Computed values

compound	space group	functional	remark	result	experimental value
V2Rh3Ir3	Pm	r2SCAN	-	N_3d(EF) of V in states/(eV·V atom) 0.34; N_4d(EF) of Rh in states/(eV·Rh atom) 0.40; N_5d(EF) of Ir in states/(eV·Ir atom) 0.40	-
LaZnGeBr	R-3m	r2SCAN+rVV10	-	basal-plane hole effective mass 1.1 m0; c-axis hole effective mass 22 m0	-
AlSnS2	P3m1	r2SCAN+rVV10	-	electronic DOS at the Fermi energy 0.13 per eV per atom	-
Y4BiTe3	I4/mmm	r2SCAN+rVV10	-	G 31.2 GPa; Young's modulus E 80.9 GPa; ν 0.30; crystallographic density Dx 6.68 g/cc; K 66.6 GPa; universal anisotropy index A^U 3.8	-
BaBe2(BO3)2	C2/c	r2SCAN	-	mean net atomic charge of Ba from Bader analysis 1.68 e; mean net atomic charge of Be from Bader analysis 1.76 e; mean net atomic charge of B from Bader analysis 2.42 e; mean net atomic charge of O from Bader analysis -1.67 e	-
Sn2Te3	P-1	r2SCAN+rVV10	-	cell volume per atom 33.8 Å³ per atom	-
EuOsRhSi2	I-4m2	r2SCAN	-	⟨ε2^inter⟩ (800–2500 nm) 24	-
LaAu4In	F-43m	r2SCAN	-	n(In 5s) per atom summed over filled states 1.4; occupied In 5s band center relative to the Fermi level -5.37 eV; n(In 5p) per atom summed over filled states 2.4; occupied In 5p band center relative to the Fermi level -2.54 eV	-
La4SiTeSe2	P2/m	r2SCAN+rVV10	-	C46 23.3 GPa	-
La2Pt2Te	P4/mbm	r2SCAN+rVV10	metallic, and in good metals electrons carry most of the heat	B/G ratio 3.86; longitudinal speed of sound 3.36 km/s; speed of sound (transverse waves) 1.47 km/s; average speed of sound 1.66 km/s; ΘD 170 K; lower limit of lattice thermal conductivity 0.41 W/m-K	-
Ca2Ni7P4	Pmn21	r2SCAN	metallic, and in good metals electrons carry most of the heat	Wiedemann–Franz estimate of the electron thermal conductivity in PBEsol at room temperature 8.5 W/m-K; B/G ratio 1.93; longitudinal speed of sound 6.31 km/s; speed of sound (transverse waves) 3.49 km/s; average speed of sound 3.89 km/s; ΘD 489 K; lower limit of lattice thermal conductivity 1.3 W/m-K	-
Cr2Pd9Sb	P4/mmm	r2SCAN	-	n(Cr 3d) per atom summed over filled states 4.8; occupied Cr 3d band center relative to the Fermi level -1.79 eV; n(Pd 4d) per atom summed over filled states 9.3; occupied Pd 4d band center relative to the Fermi level -2.82 eV; n(Sb 5s) per atom summed over filled states 1.6; occupied Sb 5s band center relative to the Fermi level -9.98 eV	-
CsAcAu2Sb2	P-3m1	r2SCAN+rVV10	-	computed energy gap 0.00 eV	-
Sr4Pd	I4/mmm	r2SCAN+rVV10	-	average Bader volume of Sr 41.3 Å³; average Bader volume of Pd 61.0 Å³	-
9R Li	-	r2SCAN	-	plasma frequency ωp 6.82 eV; Fermi velocity vF (rms) 8.94 ×10⁵ m/s; resistivity–mean free path product (ρλ) 9.81 ×10⁻¹⁶ Ω m²; smallest intraband plasma frequency 6.69 eV; maximum plasma energy ħω_p 7.07 eV; ρ0λ along the best axis 9.70 ×10⁻¹⁶ Ω m²	Li (Im-3m): plasma energy = 6.4 eV (Drude fit to optical data)
AcTc2O8Br	C2/m	r2SCAN	-	n(Ac 6d) per atom summed over filled states 1.0; band center ε_6d − E_VBM of occupied Ac states -3.15 eV; n(Ac 5f) per atom summed over filled states 0.4; band center ε_5f − E_VBM of occupied Ac states -2.48 eV; n(Tc 4d) per atom summed over filled states 4.2; band center ε_4d − E_VBM of occupied Tc states -5.29 eV	-